With PET-OMAD-S (machine-learned potential), we obtain for GeSi₅ (space group I4̄m2) a volume of 20.4 Å³/atom.
With GGA-PBEsol, we obtain for hcp zinc metal (space group P6₃/mmc) a volume of 14.1 Å³/atom. Experiment gives it a volume of 15.21 Å³/atom (diffraction).